Calculated properties

Formula; Space group; Case; Theory; Remark; Result; experiment
monoclinic Cr2O8Ti3; C2/m, no. 12; at the lattice parameters of Cu2Ti3O8; PBEsol+DMFT; -; "maximum dynamically screened moment of a d shell in the paramagnetic state 3.822 Bohr magnetons; largest equal-time local magnetic moment of any d shell 3.890 Bohr magnetons"; -
triclinic C12H12N2Te2; P-1, no. 2; -; rVV10; -; theoretical electronic band gap 1.08 eV; -
NaP3O8; C2/m; -3% uniaxial strain along [001], other dimensions held; optB88-vdW; -; theoretical electronic band gap 4.92 eV; -
orthorhombic AlNi5; Pmmn, no. 59; -; HSE06; -; net magnetic moment μ 0.51 μB per atom; -
Cs2GeBr4; I4/mmm; -; HSE06; -; atomic volume 39.9 Å³ per atom; -
W3MoSe6Te2; Pmm2; -; r2SCAN+D3(BJ); -; electron effective mass 0.59 m_e; -
tetragonal Co4Ir; I4/m, no. 87; -; r2SCAN; doubtful: it includes the strain energy of another functional's geometry; E_form 0.04 eV per atom; -
tetragonal GdNiPb2; P4/nmm, no. 129; -; r2SCAN; -; "mean density of states in a window of roughly ±0.2 eV centred on EF 0.631 states/eV per atom; DOS spin polarization near EF -13.57 %; maximum local spin moment 6.842 Bohr magnetons"; -
monoclinic In5N2Sb3; Cm, no. 8; -; r2SCAN; -; mean density of states in a window of roughly ±0.2 eV centred on EF 0.123 states/eV per atom; -
tetragonal MgNPb2Sb; P4/mmm, no. 123; -; PET-OMat-S (machine-learned potential); -; "elastic tensor component C44 32.00 GPa; Poisson's ratio (Hill) 0.308; isotropic aggregate VP 3.417 km s⁻¹; transverse acoustic velocity vT in polycrystalline form 1.800 km s⁻¹; θD^el 209.1 K"; -
Pb2SnZnTe4; Pm; -; TASK; -; electron effective mass 0.36 m_e; -
rhombohedral Hg2Pb3Se5; R-3m, no. 166; -; PBEsol; -; atomic volume 26.0 Å³ per atom; -
CsCl-type InRh; Pm-3m, no. 221; uniaxial [111] strain of +0.5%; r2SCAN; -; atomic volume 16.6 Å³ per atom; unstrained InRh (Pm-3m): volume = 16.32 Å³/atom (diffraction)
CdSnCu2O4; Pmm2; -; r2SCAN; -; net magnetic moment μ 0.24 μB per atom; -
hexagonal AuCu7; P-6m2, no. 187; -; EAM (force field); without LO-TO splitting; top zone-centre optical mode 239 cm-1; -
hcp gold; P63/mmc, no. 194; -; PBEsol; -; "density ρ 19.22 g/cm3; average nearest-neighbor distance 2.860 Å; a-axis lattice constant 2.860 Å; unit-cell parameter c 4.805 Å; mean distance between the gold site and the 12 closest atoms 2.888 Å"; "a = 2.9, c = 4.88 Å (diffraction); Au (Fm-3m): density = 19.3 g/cm³ (pure)"
rhombohedral FeO6ScTi2; R3, no. 146; -; r2SCAN; -; E_form -3.04 eV per atom; -
tetragonal Ir3PdSc2Si4; P-4m2, no. 115; at the lattice parameters of La2Ir3PdSi4; HSEsol; -; mean density of states in a window of roughly ±0.2 eV centred on EF 0.375 states/eV per atom; -
C28H22O2S4; P21/c; at 1 GPa; r2SCAN+D3(BJ); without LO-TO splitting; top zone-centre optical mode 3251 cm-1; -
monoclinic AgCu2Ni; P2/m, no. 10; -; HSE06; -; "mean density of states in a window of roughly ±0.2 eV centred on EF 0.285 states/eV per atom; avg. Fermi velocity vF 9.054 10⁵ m/s"; -
Na2ZrSeO6; R-3; -1% biaxial strain in the (0001) plane; r2SCAN; -; atomic volume 10.9 Å³ per atom; -
hexagonal CGa2Mo2; P63/mmc, no. 194; uniaxial [0001] strain of +1.6%; SevenNet-l3i5 (machine-learned potential); -; "E_strain 1.829 meV/atom; uniaxial tensile stress (negative in compression) 2.408 GPa"; -
tetragonal CuOs4V5; P4/mmm, no. 123; -; PBEsol; -; atomic volume 13.1 Å³ per atom; -
Ti2SiGeO8; I-4m2; on the lattice of Zr2SiGeO8; r2SCAN; -; theoretical direct gap Eg,dir 2.528 eV; -
triclinic C10HgMn2O10; P-1, no. 2; -; rVV10; -; E_form -0.86 eV per atom; -
trigonal Al3As6Ga2In; P3m1, no. 156; uniaxial [11-20] strain of -0.8%; PBEsol; -; atomic volume 23.7 Å³ per atom; -
hexagonal Ge2Pd3Pt; P-6m2, no. 187; at the lattice parameters of PtNi3Ge2; r2SCAN; -; mean density of states in a window of roughly ±0.2 eV centred on EF 0.356 states/eV per atom; -
orthorhombic B3Zr2; Cmcm, no. 63; -; vdW-DF3-opt1; doubtful: it includes the strain energy of another functional's geometry; E_form -0.92 eV per atom; -
tetragonal Lu2O5Pb2; P4/mmm, no. 123; at the lattice parameters of Ba2Lu2O5; SOGGA; -; "hole effective mass (harmonic mean over directions) 0.521 m_e; elastic tensor component C11 88.49 GPa; elastic tensor component C12 164.7 GPa; elastic tensor component C13 56.32 GPa; elastic tensor component C33 112.6 GPa"; -
monoclinic Ni3Si4; C2/m, no. 12; (010) plane strained biaxially by +2.4%; PBEsol; -; theoretical electronic band gap 0.00 eV; -
tetragonal Al2MnTa; P4/mmm, no. 123; at the lattice parameters of VMnAl2; PBEsol+DMFT; -; "maximum dynamically screened moment of a d shell in the paramagnetic state 1.985 Bohr magnetons; largest equal-time local magnetic moment of any d shell 2.557 Bohr magnetons"; -
monoclinic O5SeTi; C2/c, no. 15; -; HSE06; -; theoretical electronic band gap 3.77 eV; -